Simulation summary

When Zn<sub>3</sub>Mn<sub>9</sub>O<sub>16</sub> [P-4m2, no. 115] is calculated with r2SCAN, the mean atomic volume is 10.8 Å³/atom.

When PdSnF<sub>6</sub> [R-3, no. 148] is calculated with HSE06, the theoretical smallest direct gap is 4.24 eV.

When PbGeS<sub>2</sub> [R3m, no. 160] is calculated with r2SCAN+rVV10, the mass density is 6.22 g/cm^3, the E<sub>compound</sub> − E<sub>competing</sub> phases is 120 meV per atom and the E<sub>coh</sub> per atom is 3.72 eV per atom.

When FeVO<sub>4</sub>-I is calculated with r2SCAN+U, the mass density is 3.64 g/cm^3 and the E<sub>compound</sub> − E<sub>competing</sub> phases is 0 meV per atom. In experiments on it, the density is 3.68 g/cm³.

We ran r2SCAN+rVV10 on RbH<sub>2</sub>I<sub>3</sub>O<sub>9</sub> [P1, no. 1] and found that its mass density is 4.70 g/cm^3, its E<sub>compound</sub> − E<sub>competing</sub> phases is -8 meV per atom and its E<sub>coh</sub> per atom is 3.09 eV per atom.

When WMoO<sub>4</sub> [P-1, no. 2] is calculated with r2SCANh, the site magnetic moment (max.) is 1.07 Bohr magnetons and the spontaneous magnetization is 0.00 T.

When a neutral O vacancy in Zn2CoTeO6 [C2/c] (O-rich) is calculated with r2SCAN+U, the energy of formation is 3.19 eV.

When Rb<sub>2</sub>Bi<sub>4</sub>Se<sub>7</sub> [P2<sub>1</sub>/m, no. 11] is calculated with r2SCAN, the mean atomic volume is 32.6 Å³/atom.

When Ca<sub>3</sub>Pt<sub>2</sub>Zn<sub>2</sub>P<sub>4</sub> [P-3m1, no. 164] is calculated with r2SCAN, the magnetization M is 0.00 Bohr magnetons per atom.

We ran HSE06 on Zn<sub>2</sub>Sn<sub>3</sub>O<sub>8</sub> [P4<sub>3</sub>32, no. 212] and found that its E<sub>f</sub> is -1.61 eV per atom.

We ran the study of a defect (r2SCAN, against HSE06's band edges) on a S interstitial defect in anosovite-type Ta<sub>3</sub>N<sub>5</sub> and found that its E<sub>form</sub> (mid-gap Fermi level, growth conditions favoring the defect) is 2.69 eV and its energy to form the interstitial from its elemental reservoir at a mid-gap Fermi level is 1.71 eV.

When the Cu<sub>11</sub>Ga<sub>3</sub> (1 0 0) surface [Amm2, no. 38] is calculated with r2SCAN (remark: on the Cu6Ga side of (100), next to Cu), the E<sub>a</sub>(CH<sub>4</sub>(g) dissociative adsorption, r2SCAN) is 1.347 eV, the r2SCAN dissociative adsorption energy of CH<sub>4</sub> (adjacent fragments) is 0.35 eV and the transition-state (TS) energy for CH<sub>4</sub> splitting at the r2SCAN level is 1.35 eV.

When the Cu<sub>2</sub>In<sub>2</sub>Te<sub>3</sub>S (1 1 0) surface [C2, no. 5] is calculated with r2SCAN+rVV10 (remark: may be polar), the surface formation energy is 0.62 J/m².

When Al<sub>2</sub>SbP [P-4m2, no. 115] is calculated with r2SCAN+rVV10, the mean atomic volume is 24.5 Å³/atom.

We ran r2SCAN on CaF<sub>2</sub> [Fm-3m, no. 225] and found that its K<sub>0</sub> is 90 GPa. As measured, it has a bulk modulus of 83 GPa (fluorite).

We ran HSE06 on Bi<sub>3</sub>Ga<sub>5</sub>O<sub>12</sub> [Ia-3d, no. 230] (remark: with spin-orbit coupling) and found that its E<sub>compound</sub> − E<sub>competing</sub> phases is 54 meV per atom.

We ran r2SCAN on BiScO4 [Cmmm] and found that its K<sub>0</sub> is 166 GPa.

We ran DD-r2SCANH with spin-orbit coupling on MoN<sub>2</sub> [Fd-3m, no. 227] and found that its excess of the smallest direct bandgap over the fundamental bandgap at the DD-r2SCANH level is 0.00 eV.

When Ti2Pd9Pb [P4/mmm] is calculated with r2SCAN, the theoretical band-gap energy is 0.00 eV.

When the (001) surface of La3IrPt [C2/m] is calculated with r2SCAN, the work function φ is 2.60 eV.

When YMgCo<sub>2</sub>Ni<sub>2</sub> [Imm2, no. 44] is calculated with r2SCAN, the site magnetic moment (max.) is 1.63 Bohr magnetons, the spontaneous magnetization is 0.46 T, the magnitude of the spin polarisation of the Fermi-level density of states is 14 % and the energy of the lowest non-ferromagnetic order relative to the ferromagnetic state is 33 meV per magnetic atom.

We ran HSE06 on TlSbP2Se6 [P21] and found that its theoretical smallest direct gap is 2.12 eV and its theoretical E<sub>g</sub>^SOC is 1.98 eV. As measured, it has a band gap of 1.68 eV (powder, diffuse reflectance).

When the (10-10) surface of U2PtAl3 [P63/mmc] is calculated with r2SCAN (remark: on (10−10), next to Al and U), the N<sub>2</sub> dissociation barrier relative to the adsorbed molecule at the r2SCAN level is 0.80 eV and the r2SCAN dissociative adsorption energy of N<sub>2</sub> (adjacent fragments) is -4.53 eV.

When Li<sub>2</sub>Rh<sub>2</sub>C [P4/mmm, no. 123] is calculated with r2SCAN+rVV10, the A({001})/A<sub>total</sub> from the Wulff construction is 33.9 %.

When the Nd<sub>3</sub>Ag<sub>4</sub>Sn<sub>4</sub> (0 1 1) surface [Immm, no. 71] is calculated with r2SCAN, the work function φ is 3.83 eV.

We ran the study of adsorption in HSE06+D4 (starting from r2SCAN's structures) on the M'-LuTaO<sub>4</sub> (0 1 0) surface and found that its H<sub>2</sub>O adsorption energy (HSE06+D4) is -1.00 eV, its NH<sub>3</sub> adsorption energy (HSE06+D4) is -1.04 eV and its ΔE<sub>ad</sub>(H<sub>2</sub>O) − ΔE<sub>ad</sub>(NH<sub>3</sub>) from D4-corrected HSE06 is 0.03 eV.

When Sb<sub>2</sub>Te<sub>2</sub>S [Pnma, no. 62] is calculated with r2SCAN+rVV10, the K<sub>0</sub> is 30 GPa.

When the (121) surface of Cu4Sn [I4/m] is calculated with r2SCAN (remark: on (121), next to Cu), the E<sub>a</sub>(H<sub>2</sub>(g) dissociative adsorption, r2SCAN) is 0.378 eV, the r2SCAN dissociative adsorption energy of H<sub>2</sub> (adjacent fragments) is -0.73 eV and the transition-state (TS) energy for H<sub>2</sub> splitting at the r2SCAN level is 0.38 eV.

When the orthorhombic perovskite SrPbO<sub>3</sub> (0 0 1) surface is calculated with PBEsol, the surface formation energy is 0.93 J/m².

We ran the study of a defect (r2SCAN+rVV10, against HSE06's band edges, with one trapped carrier's self-interaction removed) on an Ag-for-Mg substitution in Mg<sub>3</sub>CdSe<sub>4</sub> [P-43m, no. 215] and found that its E<sub>form</sub> (mid-gap Fermi level, growth conditions favoring the defect) is 0.62 eV.

We ran r2SCAN+U on Cu6Mn9O20 [P-1] and found that its mass density is 5.45 g/cm^3 and its E<sub>compound</sub> − E<sub>competing</sub> phases is 22 meV per atom.

We ran r2SCAN on BaPd<sub>2</sub>S<sub>4</sub> [P2<sub>1</sub>/m, no. 11] and found that its K<sub>0</sub> is 51 GPa.